DFT results

C₂GeIn₄ (space group R3m) by rev-vdW-DF2 => calculated VBM–CBM gap 0.00 eV
WMoS2Te2 (space group P3m1), -0.8% uniaxial strain along [1-100] by HSE06@PBE => calculated VBM–CBM gap 0.66 eV
La₂MgO₆Ti (space group P2₁/c) by HSE06 => calculated VBM–CBM gap 4.88 eV
Gd2O2Te (space group I4/mmm) by HSE06 => calculated VBM–CBM gap 1.80 eV
cubic perovskite BaO₃Ti, +1% [110] uniaxial strain by GW (G0W0 from PBEsol) => calculated VBM–CBM gap 3.10 eV [experiment: unstrained BaO3Ti (Pm-3m): band gap = 3.41 eV (thermal gap from high-temperature equilibrium conductivity (above 600 C), conductivity minimum vs PO2)]
GeO₄Si (space group Cmmm), -1.5% [100] uniaxial strain by GW (G0W0 from PBE) => calculated VBM–CBM gap 5.65 eV
Bi₄S₃Te₃ (space group R3m) by HSE06 => calculated VBM–CBM gap 0.54 eV [experiment: Bi2Te1.5S1.5 (alloy, R-3m): band gap = 0.2 eV (ARPES at 10-80 K)]
Cs₂F₄Hg (space group I4/mmm), under 2 GPa pressure by HSE06@PBE => calculated VBM–CBM gap 3.73 eV
AlB₃N₄ (space group Imm2), under 1 GPa pressure by PBE0@PBE => calculated VBM–CBM gap 4.46 eV
MgO₆Sn₅ (space group P4mm), +0.75% (001) biaxial strain by vdW-DF-cx => calculated VBM–CBM gap 0.57 eV
BaCaO₈W₂ (space group I-4), under 5 GPa pressure by LDA => calculated VBM–CBM gap 4.12 eV
Hf₃O₈Zr (space group Pmm2), +1.6% (001) biaxial strain by HSE06@PBE => calculated VBM–CBM gap 6.09 eV